Calculated properties

Ba2Mg2SiGe in Pmc21; MACE-MPA-0 (machine-learned potential) (remark: without LO-TO splitting); highest zone-center phonon frequency 238 cm⁻¹
CdAl2O4 in P-42m; TASK; mean electron effective mass 0.42 electron masses
ordered GaAs0.2Sb0.8 in R3m, rhombohedral; PET-OMAD-S (machine-learned potential); formation energy -0.1 eV per atom
LiO in P-6m2, at 12 GPa; DFT-HSE06; calculated band gap 3.8 eV [lab value: LiO (P63/mmc) at ambient pressure: optical gap = 3.0 eV (powder, 295 K, UV/Vis diffuse reflectance)]